r²SCAN run on sodium strontium magnesium fluoride NaSrMg2F7 (No. 74) finished: volume = 12.8 Å³/atom
r2SCAN+rVV10 run on SrAgAs (I41md) finished: volume = 25.1 Å³/atom [expt.: SrAgAs (P63/mmc): volume 24.55 Å³/atom (diffraction)]
r²SCAN run on Cu6As (R-3m) finished: volume = 12.3 Å³/atom
r2SCAN+rVV10 run on CdCl2·H2O (No. 63) finished: volume = 16.1 Å³/atom
r²SCAN run on barium ruthenium silicide BaRu2Si2 (No. 70) finished: volume = 20.3 Å³/atom
r²SCAN run on yttrium manganese indium sulfide Y3MnInS7 (No. 173) finished: volume = 21.7 Å³/atom
r²SCAN run on Zr3Zn3Al2 intermetallic (No. 63) finished: volume = 17.9 Å³/atom
r²SCAN run on Sc3NiGa3Sn2 intermetallic (No. 189) finished: volume = 19.1 Å³/atom
r²SCAN run on cesium lanthanum plutonium oxide Cs3La3PuO8 (No. 166) finished: volume = 22.0 Å³/atom
r²SCAN run on calcium palladium antimonide CaPd2Sb (No. 166) finished: volume = 21.7 Å³/atom
r²SCAN run on YGa (Cmcm) finished: volume = 23.9 Å³/atom [expt.: volume 23.79 Å³/atom (diffraction)]
r²SCAN run on YPd4Sn12 (Im-3) finished: volume = 24.6 Å³/atom
r²SCAN run on Hf6Co5Ir (Immm) finished: volume = 16.2 Å³/atom
r2SCAN+rVV10 run on AuAsSe (Pca21) finished: volume = 23.3 Å³/atom
r²SCAN run on Y2Pt3InAl4 intermetallic (No. 115) finished: volume = 19.1 Å³/atom
r²SCAN run on lithium thallium plutonium sulfide Li2Tl2PuS4 (No. 12) finished: volume = 23.3 Å³/atom
r²SCAN run on Rh5GaSn2 intermetallic (No. 55) finished: volume = 15.2 Å³/atom
r2SCAN+rVV10 run on CH6N6O (No. 14) finished: volume = 8.0 Å³/atom [expt.: volume 8.50 Å³/atom (298 K, diffraction)]
r²SCAN run on AuGaS2 (Cc) finished: volume = 21.9 Å³/atom
r²SCAN run on Sc11Sb3O24 (P1) finished: volume = 11.4 Å³/atom
r²SCAN run on lithium yttrium bismuth selenide Li3Y2BiSe6 (No. 12) finished: volume = 23.6 Å³/atom
r²SCAN run on barium cobalt silicide BaCoSi2 (No. 166) finished: volume = 20.2 Å³/atom
r²SCAN run on La4Cu3O4S4 (No. 121) finished: volume = 17.8 Å³/atom
r²SCAN run on niobium gallium antimonide Nb5GaSb2 (No. 140) finished: volume = 18.3 Å³/atom